Simulation summary

ErRhIn5 in P4/mmm by MS1 (remark: doubtful: it includes the strain energy of another functional's geometry) -> ΔH_f -0.50 eV/atom
Mo3 Nb2 Ti1 in Cmmm by DFT-r2SCAN -> mean density of states in a window of roughly ±0.2 eV centred on E_F 1.045 states/eV per atom
tetragonal TiIr, -1.6% [110] uniaxial strain by r2SCAN+rVV10 -> atomic volume 14.8 Å^3/atom; vs lab value: unstrained TiIr (P4/mmm): volume = 15.21 Å³/atom (diffraction)
Ga7 P5 Sb2 in R3m by SevenNet-0 (machine-learned potential) -> ΔH_f -0.30 eV/atom
Cd1 Cl6 Cs1 In1 in P312 by DFT-PBEsol -> lowest Γ-point phonon frequency excluding acoustic modes (imaginary reported as negative) 45.03 1/cm, ε_∞ (isotropic average) 2.792, n_∞ (orientational average) 1.671, signed birefringence (n_ε − n_ω) -0.105
Ba1 Cu1 Ge2 Zn1 in I-4m2 by DFT-HSE06 -> K_0 63 GPa
Ba2TiPbO6 in P4/mmm by DFT-PBEsol -> shear modulus (VRH average) 86.00 GPa, Hill-averaged Young's modulus 214.9 GPa, elastic stiffness c11 267.0 GPa, elastic stiffness c12 83.84 GPa, elastic stiffness c13 80.84 GPa
As1 Ga6 P4 Sb1 in C222 by DFT-PBEsol -> ΔH_f -0.31 eV/atom
C1 Se2 in P-3m1 by r2SCAN+rVV10 -> atomic volume 16.8 Å^3/atom
IrSn in Cmcm by MS-B86bl (remark: doubtful: it includes the strain energy of another functional's geometry) -> energy per atom referenced to the Cmcm structure 0.92 meV atom⁻¹
Au1 Rh8 in I4/mmm, (001) biaxial strain, ε = -3% by DFT-r2SCAN -> mean density of states in a window of roughly ±0.2 eV centred on E_F 1.490 states/eV per atom, average in-plane stress (σ_xx + σ_yy)/2 (tensile > 0) -13.88 GPa
C16H10O4S10 in P-1, at p = 2 GPa by r2SCAN+D3(BJ)-ATM (remark: doubtful: the cell isn't fully relaxed) -> atomic volume 11.9 Å^3/atom; vs lab value: C16H10O4S10 (P-1) at ambient pressure: volume = 13.41 Å³/atom (110 K, diffraction)
Nb2Ni in Fmmm, Fmm2 order by DFT-r2SCAN -> atomic volume 15.4 Å^3/atom
Mg2CdZnS4 in P3m1, P3m1 order with 40% unlike pairs by DFT-HSE06 -> atomic volume 22.7 Å^3/atom
Ag1 Br1 Mg2 O6 in R3 by SCAN -> mean density of states in a window of roughly ±0.2 eV centred on E_F 0.886 states/eV per atom
Co2 Ge1 in P-62m by DFT-r2SCAN -> crystal density 9.060 g cm⁻³, nearest-neighbor distance averaged over all atoms 2.401 Å, lattice parameter a 6.688 Å, c 2.704 Å, mean distance between the Co site and its first-shell neighbors 2.577 Å; vs lab value: Co2 Ge1 (hexagonal, P63/mmc): density = 8.91 g/cm³
Pt by vdW-DF-cx -> K_0 283 GPa; vs lab value: bulk modulus = 278.3 GPa (fcc)
Al6 Cu3 Pt1 in P3m1 by PBEsol+SOC -> mean density of states in a window of roughly ±0.2 eV centred on E_F 0.285 states/eV per atom
C8H4Cr2Se8P2 in Cmce by r2SCAN+rVV10 -> electron band mass 1.14 m_e
Al5 As5 In1 P1 in P3m1 by SevenNet-0 (machine-learned potential) -> lowest Γ-point phonon frequency excluding acoustic modes (imaginary reported as negative) 37.70 1/cm
As4 Ga3 In5 P4 in Cm, (010) biaxial strain, ε = +0.5% by DFT-HSE06 -> lattice parameter a 13.66 Å, unit-cell parameter b 8.176 Å, c 9.919 Å, crystal density 4.988 g cm⁻³, nearest-neighbor distance averaged over all atoms 2.477 Å, distance from gallium to the closest atom in its first coordination shell 2.396 Å
Cd3 Se1 Te5 Zn3 in P2/m, at p = 4.5 GPa by PBEsol+D3(BJ) -> mean density of states in a window of roughly ±0.4 eV centred on E_F 0.369 states/eV per atom
Ag1 Bi1 Cu1 F8 in Cm, -2.25% [100] uniaxial strain, lateral dimensions fixed by DFT-r2SCAN -> nearest-neighbor distance averaged over all atoms 1.952 Å, distance from fluorine to the closest atom in its first coordination shell 1.846 Å, distance from F to its farthest first-shell neighbor 2.284 Å
FeMo in Pm-3m by DFT-PBEsol -> magnetic moment per atom 0.91 Bohr magnetons per atom